Computed values

Rb3NaGe4 [Cc] | DFT (r2SCAN) | ΔE_f: -0.25 eV/atom
Li3CaTaO5 [P1] | DFT (r2SCAN) | ΔE_f: -2.76 eV/atom
intermetallic Pd4Zn2GaAl [R-3m] | r²SCAN+rVV10 | ΔE_f: -0.67 eV/atom
La3Ge6N11 [P4bm] | DFT (r2SCAN) | ΔE_f: -0.70 eV/atom
YTe3 [Cmcm] | r²SCAN+rVV10 | ΔE_f: -1.08 eV/atom
intermetallic Li2ZrHgCd2 [P4/mmm] | DFT (r2SCAN) | ΔE_f: -0.25 eV/atom
intermetallic LiHg2In [P4/mmm] | r²SCAN+rVV10 | ΔE_f: -0.20 eV/atom
CuHg2Se (copper mercury selenide) [R-3m] | r²SCAN+rVV10 | ΔE_f: 0.02 eV/atom
intermetallic WIrPt [Pnma] | DFT (r2SCAN) | ΔE_f: -0.30 eV/atom
GaN (gallium nitride) | DFT (r2SCAN) | ΔE_f: -0.65 eV/atom; vs measured: formation enthalpy -130 kJ/mol (a quantity whose measured values have been debated)
TiSeCl [Pmmn] | rev-vdW-DF2 | ΔE_f: -1.45 eV/atom
Cs2BaTe2 (cesium barium telluride) [P-3m1] | r²SCAN+rVV10 | ΔE_f: -1.49 eV/atom